triclinic Co8AlTi3TcSi16O51 (P1) / r²SCAN+U+rVV10 (remark: the magnetic order is undecided) / magnetic moment per atom 0.2 μB per atom
monoclinic (COS)2(CO2)9 (Pc) / r²SCAN+rVV10 / ρ 1.74 g/cc / energy above the convex hull of competing phases 35 meV atom⁻¹ / energy of cohesion 5.71 eV atom⁻¹
triclinic Zn6In5GaAs6Te6 (P1) / G0W0 with spin-orbit coupling / calculated energy gap 1.2 eV
rhombohedral intermetallic Zr2WOs3 (R-3m) / DFT (r2SCAN) / formation energy from the elements -0.4 eV atom⁻¹
monoclinic Ca2PtTiSi2O10 (Pc) / DFT (r2SCAN) / cell volume per atom 12 Å³/atom
rhombohedral intermetallic Sc2ZrWRu4 (R-3m), (01-12) slab / DFT (r2SCAN) / work function φ 3.3 eV
hexagonal Ti2TaC2N (P63/mmc) / DFT (r2SCAN) / formation energy from the elements -1.2 eV atom⁻¹
tetragonal samarium osmium silicide (SmOs2Si2) (I4/mmm), (001) slab / DFT (r2SCAN) / work function φ 2.3 eV
triclinic CuMg(OH)4 (P-1) / r²SCAN+U+rVV10 / bulk modulus 60 GPa
monoclinic strontium tin arsenide (Sr7Sn10As12) (P2/m) / DFT (PBEsol) / weighted surface energy of the Wulff shape 0.40 J m-2 / equilibrium crystal shape (ECS) elongation 1.01 / energy of formation of a 5 nm nanocrystal -0.530 eV atom⁻¹
monoclinic CsMg4B3N6 (C2/m) / DFT (r2SCAN) / magnetic moment per atom 0.0 μB per atom
La2MgTiO6 (P21/c) / DFT (r2SCAN) / shear modulus μ 90.9 GPa / Young's modulus (Y) 229 GPa
triclinic Cu3Ge2Nb2O12 (P1) / r²SCAN+U / bulk modulus 112 GPa
monoclinic LiMg7Hg7TcSe8S8 (Pm) / r²SCANh / calculated energy gap 0.8 eV
AcSBr (R-3m) / DFT (r2SCAN) / ρ 5.81 g/cc / energy above the convex hull of competing phases 18 meV atom⁻¹ / energy of cohesion 5.08 eV atom⁻¹
TiV4MnRu2 (P4/mmm), (113) surface / DFT (r2SCAN) / E_surf 3.0 J m-2
orthorhombic Hf6Ge7Se7 (Cmc21) / r²SCAN+rVV10 / ρ 9.39 g/cc / energy above the convex hull of competing phases 66 meV atom⁻¹ / energy of cohesion 5.35 eV atom⁻¹ / density of states at the Fermi level 0.12 per eV per atom
tetragonal Li4MgIn2SiTe4Se4 (P-42m), vacancy on the Te sublattice (V_Te) / the study of a defect in DD-RSH-CAM (with r²SCAN+rVV10's lattice and size correction) / DD-RSH-CAM donor transition level below the conduction band minimum 1.47 eV / depth of the deepest CTL from the closest band edge (DD-RSH-CAM functional) 0.61 eV
orthorhombic indium hafnium nitride (InHf3N5) (Cmcm) / DFT (r2SCAN) / energy above the convex hull of competing phases 76 meV atom⁻¹
Sr2AlSbO6 (Fm-3m) / DFT (r2SCAN) / formation energy from the elements -2.8 eV atom⁻¹
tetragonal nickel iron oxide (Ni7FeO8) (I4/mmm) / r²SCAN+U / calculated energy gap 1.9 eV
orthorhombic SbO(AsO4) (P212121) / r²SCAN, without spin-orbit coupling, over all directions / electron band mass 0.43 mₑ
hexagonal barium platinum arsenide (BaPtAs) (P-6m2) / DFT (r2SCAN) / shear modulus μ 30 GPa / Young's modulus (Y) 80 GPa
monoclinic Na3Li2NbO4(O2) (C2/c), (111) slab / DFT (r2SCAN) / IP 4.2 eV
β-NaGaO2 / hybrid DFT (HSE06) / cell volume per atom 13 Å³/atom [experiment: volume 13.12 Å³/atom (diffraction)]
orthorhombic Zn3AsTe2 (Cmc21) / r²SCAN+rVV10 / bulk modulus 56 GPa
hexagonal thulium magnesium boride (TmMg7B16) (P6/mmm) / DFT (PBEsol) / shear modulus μ 122 GPa / Young's modulus (Y) 291 GPa
NaLi2Ni2O4 (C2/m), neutral O vacancy / r²SCAN+U / change in total supercell magnetisation on introducing a vacancy 0.00 μB
rhombohedral K3Cu(CN)4 (R3c), (10-11) slab / r²SCAN+rVV10 / E_surf 0.5 J m-2
tetragonal zirconium selenide (Zr3Se2) (I4/mmm) / r²SCAN+rVV10 / cell volume per atom 22 Å³/atom
hexagonal Ca27SnC27Se8 (P-6m2) / B3LYP (remark: the magnetic order is undecided) / magnetic moment per atom 0.0 μB per atom
stannite Ag2CdGeSe4 (I-42m), neutral Ge vacancy / r²SCAN+rVV10 / change in total supercell magnetisation on introducing a vacancy 1.99 μB